First-principles data

| crystal | space group | expt. | method | volume [Å³ per atom] |
|---|---|---|---|---|
| L12 AlCu3 | Pm-3m | - | PBEsol | 12.0 |
| B4 MgS | - | MgS (Fm-3m): volume = 17.61 Å³/atom (diffraction) | MACE-MPA-0 (machine-learned potential) | 23.2 |
| TiGeO4 | Cmmm | - | r²SCAN | 9.9 |
| TaWMo | Fmm2 | - | PBEsol | 16.1 |
| In5GaSb2As4 | Pm | - | PBE | 30.8 |
| Zn4Se3S | P-43m | - | Stillinger-Weber (force field) | 22.1 |
| Sc3BiO4Se2 | Amm2 | - | SevenNet-0 (machine-learned potential) | 16.1 |
| BeF2 | P6222 | volume = 12.43 Å³/atom (diffraction) | SevenNet-l3i5+D3(BJ) (machine-learned potential) | 12.3 |
| MgHf2N3I | P4/mmm | - | PET-OMat-S (machine-learned potential) | 15.1 |
| V2Fe2BiAs | P-4m2 | - | optB88-vdW | 15.7 |
| matlockite-type SrFCl | - | volume = 19.74 Å³/atom (diffraction) | PBE | 20.4 |
| In2GaP3 | Imm2 | - | SevenNet-0 (machine-learned potential) | 24.4 |
| Al2ZrO5 | Cmcm | - | rigid-ion Morse (force field) | 11.2 |
| Bi2Sb2SeTe5 | Pm | - | rev-vdW-DF2 | 32.9 |
| rutile GeO2 | P42/mnm | volume = 9.22 Å³/atom (diffraction) | r²SCAN | 9.3 |
| Ga6AsP4N | P1 | - | PBE | 19.5 |
| Pd2TeSe3 | P21 | - | PBE | 25.9 |
| Sc4ZrTi2O12 | R-3 | - | SevenNet-0+D3(BJ) (machine-learned potential) | 11.3 |
| Sc2TiSiO7 | Cm | - | r²SCAN | 12.3 |
| MgSnCS | R3m | - | LDA | 20.0 |
| Nd3InN | Pm-3m | volume = 24.70 Å³/atom (diffraction) | MACE-MPA-0 (machine-learned potential) | 25.1 |
| Al2Sc3N5 | Immm | - | PBEsol | 10.1 |
| Li3Cl2I | I4/mmm | - | PET-OMat-S (machine-learned potential) | 21.0 |
| NbMnP | Pnma | - | CHGNet 0.3.0 (machine-learned potential) | 13.2 |